DFT results

Q: What does PET-OMAD-S (machine-learned potential) give for PbZrS3 (Pnma) (-2.4% biaxial strain in the (010) plane)?
A: The energy relative to the unstrained structure is 5.848 meV/atom and the mean in-plane normal stress in the tension-positive convention is -1.834 GPa.

Q: What does MACE-MPA-0 (machine-learned potential) give for GaAl3O6 (R3)?
A: The elastic modulus C44 is 116.5 GPa, the Voigt-Reuss-Hill Poisson ratio ν_VRH is 0.261, the v_L (polycrystal) is 9.354 km/s, the speed of sound (shear waves, polycrystal) is 5.320 km/s and the θ_D from the mean sound velocity is 845.5 K.

Q: What does WC give for TiHfSiGe (Pmmm) (on the lattice of TiNbSiGe)?
A: The density of states within about 0.2 eV of the Fermi energy is 0.538 states/eV per atom.

Q: What does SevenNet-0 (machine-learned potential) give for CaAl2Si2 (P-3m1) (+1% biaxial strain in the (0001) plane)?
A: The energy relative to the unstrained structure is 0.929 meV/atom and the mean in-plane normal stress in the tension-positive convention is 0.699 GPa.

Task: estimate the PBE+D3(BJ) result for HfF2I2 (Cmmm) (-0.8% uniaxial strain along [100]).
Answer: energy relative to the unstrained structure 0.997 meV/atom and uniaxial normal stress (compression negative) -1.157 GPa

Task: estimate the SCAN result for FeAs (P63/mmc) (remark: not the ground state).
Answer: calculated energy gap 0.0 eV
Measurements on FeAs (Pnma) find a band gap of 0 eV (metallic, no gap).

Task: estimate the GGA-PBEsol result for Fe2CoPd2Ni3 (C2/m) (-0.8% biaxial strain in the (010) plane).
Answer: net magnetic moment μ 1.3 μB per atom

Task: estimate the DFT-LDA result for fcc Re.
Answer: elastic modulus C44 237.9 GPa, Voigt-Reuss-Hill Poisson ratio ν_VRH 0.286, v_L (polycrystal) 5.576 km/s, speed of sound (shear waves, polycrystal) 3.050 km/s and θ_D from the mean sound velocity 417.1 K
When Re (P63/mmc) is measured, the longitudinal speed of sound is 5.36 km/s (298 K) and the Debye temperature is 430 K (calorimetric, low-temperature limit). When Re (hcp, P63/mmc) is measured, the Poisson's ratio is 0.29 (298 K) and the transverse speed of sound is 2930 m/s.

Q: What does GW (G0W0@PBE) give for CdCl2 (R-3m)?
A: The calculated energy gap is 5.3 eV.
Measurements on it find a band gap of 6.4 eV (single crystal, near-normal-incidence reflectance).

Q: What does DFT-LDA give for HgZn5Se6 (Pm)?
A: The formation energy is -0.5 eV/atom.

Task: estimate the GGA-PBE result for FeCoB (Ima2) (remark: doubtful: it includes the strain energy of another functional's geometry).
Answer: formation energy -0.3 eV/atom

Q: What does PET-MAD-S 1.6 (machine-learned potential) give for KLiPb2Cl6 (P4/mmm)?
A: The formation energy is -1.5 eV/atom.

Task: estimate the GGA-PBEsol result for NbWC (P4/nmm).
Answer: formation energy -0.4 eV/atom

Task: estimate the GGA-PBE result for ordered Mg0.5Zn0.5Te (P3m1).
Answer: min. optical phonon freq. at Γ (imag. as negative) 40.38 cm^-1

Q: What does GGA-PBEsol give for Te2Ta2O9 (Fdd2) (on the lattice of Te2V2O9)?
A: The mean nearest-neighbor separation is 1.896 angstrom and the ⟨d⟩ from the Ta site to its 5 NNs is 1.940 angstrom.

Task: estimate the PET-MAD-S 1.6 (machine-learned potential) result for PbZrO3 (Amm2) (+1.5% biaxial strain in the (100) plane) (remark: without LO-TO splitting).
Answer: highest-frequency Γ mode without LO–TO splitting 547 cm^-1

Q: What does PET-OMat-S (machine-learned potential) give for Pb3CdTaP4 (P-43m) (at 8 GPa)?
A: The V/N is 26 A^3/atom.

Q: What does MACE-MPA-0+D3(BJ) (machine-learned potential) give for Li2GaAlO4 (Pc)?
A: The VRH shear modulus G is 54.20 GPa and the isotropic Young's modulus in the Voigt–Reuss–Hill (VRH) scheme is 136.8 GPa.

Task: estimate the PET-MAD-S 1.6 (machine-learned potential) result for ZrTaSi2 (Pmc21) (remark: without LO-TO splitting).
Answer: highest-frequency Γ mode without LO–TO splitting 445 cm^-1

Task: estimate the r2SCAN meta-GGA result for Hf2VCN2 (Imm2) (-3% biaxial strain in the (010) plane) (remark: not the ground state; doubtful).
Answer: lattice parameter along the a axis 3.045 angstrom, b-axis lattice constant 4.524 angstrom, lattice constant c 9.115 angstrom, density 11.85 g/cc, mean nearest-neighbor separation 2.118 angstrom and shortest bond length from Hf to its first coordination sphere 2.136 angstrom

Q: What does MACE-MPA-0 (machine-learned potential) give for MoTaNbC3 (P3m1) (remark: without LO-TO splitting)?
A: The highest-frequency Γ mode without LO–TO splitting is 596 cm^-1.

Q: What does PBE+D3(BJ) give for SnZnO2 (P4mm) (at 1.5 GPa)?
A: The density of states within about 0.4 eV of the Fermi energy is 0.143 states/eV per atom.

Q: What does r2SCAN meta-GGA give for a sheet of PbPtSe4 (on the lattice of SnPtSe4)?
A: The electron affinity (EA) is 5.4 eV.

Q: What does CHGNet 0.3.0 (machine-learned potential) give for karrooite (MgTi2O5) (Cmcm) (+2.25% shear strain between [010] and [001])?
A: The energy relative to the unstrained structure is 1.001 meV/atom and the shear stress is 1.237 GPa.

Q: What does DFT-LDA give for Mo3ReS4Te4 (Pm) (+0.8% biaxial strain in the (001) plane)?
A: The density of states within about 0.4 eV of the Fermi energy is 0.367 states/eV per atom.

Task: estimate the PET-OMAD-S (machine-learned potential) result for PdCu5Sn6 (P-3m1).
Answer: VRH shear modulus G 34.53 GPa, isotropic Young's modulus in the Voigt–Reuss–Hill (VRH) scheme 91.66 GPa, elastic modulus C11 121.8 GPa, elastic modulus C12 75.92 GPa, elastic modulus C13 63.00 GPa and elastic modulus C33 149.1 GPa

Task: estimate the GGA-PBEsol result for CuAu-ordered In0.5Ga0.5P.
Answer: min. optical phonon freq. at Γ (imag. as negative) 79.12 cm^-1

Task: estimate the optB88-vdW result for NaLaTi2O6 (I-42m) (at 8 GPa).
Answer: calculated E_g^dir 2.202 eV

Task: estimate the MACE-MPA-0 (machine-learned potential) result for Hf3TiC4 (Cmmm).
Answer: VRH shear modulus G 196.8 GPa, isotropic Young's modulus in the Voigt–Reuss–Hill (VRH) scheme 473.7 GPa, Voigt-Reuss-Hill Poisson ratio ν_VRH 0.204, v_L (polycrystal) 6.980 km/s, speed of sound (shear waves, polycrystal) 4.257 km/s and θ_D from the mean sound velocity 610.2 K

Q: What does r2SCAN+D3(BJ) give for Mg3H4O5 (P-3m1)?
A: The conduction-band effective mass is 0.45 m_0.

Q: What does SevenNet-0 (machine-learned potential) give for Pb6SnSe7 (R-3)?
A: The elastic modulus C44 is 31.04 GPa, the Voigt-Reuss-Hill Poisson ratio ν_VRH is 0.309, the v_L (polycrystal) is 2.936 km/s, the speed of sound (shear waves, polycrystal) is 1.543 km/s and the θ_D from the mean sound velocity is 165.7 K.

Task: estimate the PBE+U result for SrYV3O7 (Cmm2).
Answer: lattice parameter along the a axis 11.29 angstrom, b-axis lattice constant 11.74 angstrom and lattice constant c 5.462 angstrom